{"compound": "B2Ba2CdO6", "space_group": "C2/m", "method": "r²SCANh", "net magnetic moment μ [μ_B/atom]": 0.00}
{"compound": "MnFeO3", "space_group": "Cm", "method": "r²SCAN", "enthalpy of formation [eV/atom]": -1.79}
{"compound": "Rb2O", "space_group": "P21/c", "method": "r²SCAN", "density [g/cm³]": 3.98, "formation energy with respect to competing phases [meV/atom]": 25, "cohesive energy [eV/atom]": 2.48, "measured": "Rb2O (Fm-3m): cohesive energy 2.58 eV per atom (heats of formation); Rb2O (cubic, Fm-3m): density 4 g/cm³ (298 K)"}
{"compound": "Cl2Pb", "space_group": "P-6", "method": "r²SCAN+rVV10", "enthalpy of formation [eV/atom]": -1.40, "measured": "Cl2Pb (cotunnite, Pnma): formation enthalpy -360.7 kJ/mol (298 K)"}
{"compound": "AsLiTb", "space_group": "P4/nmm", "method": "GGA-PBE", "volume [Å³/atom]": 19.9}
{"compound": "2H-S2W", "space_group": "P63/mmc", "system": "gap: HSE06, wavelength: 589, thickness: 500", "method": "r²SCAN+D4 with independent particles and HSE06's gap, at long wavelengths", "index of refraction n(λ → ∞) at the independent-particle level": 3.28, "zero-frequency birefringence at the independent-particle level": 0.719, "measured": "refractive index 3.75 (at 1550 nm, in the basal plane, spectroscopic ellipsometry), size of the birefringence 1.31 (roughly, optically negative, for light of 1,550 nm, by spectroscopic ellipsometry, on exfoliated multilayer flakes)"}
{"compound": "AgPSr", "space_group": "P-62m", "method": "r²SCAN", "net magnetic moment μ [μ_B/atom]": 0.00}
{"compound": "NaMnFeF6", "space_group": "P42nm", "method": "r²SCAN+U", "calculated bandgap [eV]": 2.12}
{"compound": "EuO3Si", "space_group": "Pm-3m", "method": "GGA-PBE", "bulk modulus [GPa]": 176}
{"compound": "Li2ThO3", "space_group": "Cmmm", "method": "r²SCAN", "enthalpy of formation [eV/atom]": -2.97}
{"compound": "CCl2OPt", "space_group": "P42/m", "method": "r²SCAN+D4", "density [g/cm³]": 4.51, "formation energy with respect to competing phases [meV/atom]": 81}
{"compound": "CsF6HfLi", "space_group": "P312", "method": "HSE", "calculated bandgap [eV]": 9.07}